formula & space group & case & theory & remark & result & measured \\
\hline
Sc₂FeAlC & P4/mmm & at 12 GPa & DFT (PBEsol) & - & density of states within about 0.2 eV of the Fermi level 0.511 states/eV per atom & - \\
InGaWO₆ & P-31c & - & r2SCAN meta-GGA & doubtful & hole mass (harmonic mean over directions) 2.049 m_e & - \\
Fe₃Ni₂ & P4/mmm & -0.8% uniaxial strain along [100] & EAM (force field) & - & energy relative to the unstrained cell 0.364 meV/atom; uniaxial stress, positive in tension -1.379 GPa & - \\
Rb₂TlLuCl₆ & P4/mmm & - & DFT (PBEsol) & - & volume 34.6 Å³/atom & - \\
Fe₄CoNi₃ & P4/mmm & - & EAM (force field) & - & elastic constant C44 99.46 GPa; Poisson's ratio (Hill average) 0.341; longitudinal speed of sound in a polycrystal 4.959 km/s; transverse speed of sound in a polycrystal 2.438 km/s; elastic Debye temperature 362.7 K & - \\
C₂₂H₁₂S₄ & P-1 & - & SCC-DFTB+LJ (tight binding) & doubtful & hole mass (harmonic mean over directions) 4.069 m_e & - \\
Co₇AgNi₂ & P3m1 & - & DFT (PBEsol) & - & formation energy 0.12 eV/atom & - \\
Cd4MgS4Te & Imm2 & - & PET-OMAD-S (machine-learned potential) & - & lowest optical phonon at the zone centre (negative if imaginary) 31.92 cm⁻¹ & - \\
Fe₃Co₂PtNi₂ & Fmmm & - & DFT-LDA & doubtful: it includes the strain energy of another functional's geometry & formation energy -0.02 eV/atom & - \\
Al13C2 & R-3m & - & BLYP & - & volume 21.5 Å³/atom & - \\
Co5Ni2Si2Ge2 & P3m1 & - & r2SCAN meta-GGA & - & formation energy -0.19 eV/atom & - \\
AgSbS16F6 & C2/c & at 1 GPa & r2SCAN+D3(BJ) & - & theoretical smallest direct gap 2.749 eV & - \\
Zr3MoC4 & I4/mmm & - & r2SCAN+SOC & - & density of states within about 0.2 eV of the Fermi level 0.351 states/eV per atom & - \\
SnSi₈C & R3m & - & HSE06 hybrid DFT & - & theoretical band gap 0.00 eV & - \\
Bi₃Se₄ & R-3m & - & DFT-LDA & - & volume 27.6 Å³/atom & volume = 29.67 Å³/atom (diffraction) \\
FePt₆Ni & P4/mmm & -1% biaxial strain in the (001) plane & DFT (PBEsol) & doubtful & spin polarisation near the Fermi level -23.13 % & - \\
SrEu3Mg4 & P4/mmm & - & PET-OMat-S (machine-learned potential) & - & formation energy -0.08 eV/atom & - \\
CdSc₂Zr & P4/mmm & +1.5% biaxial strain in the (001) plane & HSE06 hybrid DFT & - & theoretical band gap 0.00 eV & - \\
lutetium tribromide & P6₃/m & - & HSE06+D3 & - & theoretical band gap 4.59 eV & - \\
La₂MnAlO₆ & P4/mmm & - & WC & doubtful: it includes the strain energy of another functional's geometry & formation energy -3.00 eV/atom & - \\
Gd₃SnC & Pm-3m & on the lattice of Gd3SnO & DFT (PBEsol) & - & net magnetic moment 4.27 μB/atom & - \\
Al₈N₄AsP₃ & Cm & - & HSE06 hybrid DFT & - & volume 14.8 Å³/atom & - \\
PbMg₅S₄Se₂ & P3m1 & - & DFT (PBEsol) & doubtful & hole mass (harmonic mean over directions) 2.687 m_e & - \\
Sc₄PtNi₂Ga & R-3m & - & r2SCAN meta-GGA & - & formation energy -0.76 eV/atom & - \\
Zr₃Se₂ & I4/mmm & - & r2SCAN+D3(BJ)-ATM & - & volume 21.7 Å³/atom & - \\
Ba₃Al₂In₄ & C2/m & - & SevenNet-l3i5 (machine-learned potential) & - & volume 32.8 Å³/atom & - \\
TlAlW₂O₈ & P-3m1 & - & DFT-LDA & doubtful: it includes the strain energy of another functional's geometry & formation energy -2.44 eV/atom & - \\
LuBiC₃N₆ & R3 & - & DD-RSH-CAM & - & onset of strong absorption (10 per μm) 4.765 eV; reflectance at 589 nm 12.29 %; refractive index at 589 nm 2.080; extinction coefficient at 589 nm 0.000; refractive index at 193 nm 2.073; extinction coefficient at 193 nm 1.349 & - \\
CV₂ & P-3m1 & - & DFT (PBEsol) & - & density of states within about 0.2 eV of the Fermi level 0.535 states/eV per atom; mean Fermi velocity 2.156 10⁵ m/s; shear modulus (Hill average) 97.35 GPa; Young's modulus (Hill average) 256.9 GPa; elastic constant C11 469.2 GPa; elastic constant C12 139.2 GPa & - \\
TaFe₆Cd & P4/mmm & - & PET-OMat-S (machine-learned potential) & - & formation energy 0.16 eV/atom & - \\
Mn3Al2Si & Cmmm & on the lattice of Mn3Al2Ge & HSEsol & - & theoretical band gap 0.00 eV & - \\
V3Al & P4/mmm & - & r2SCAN meta-GGA & - & bulk modulus 169 GPa & - \\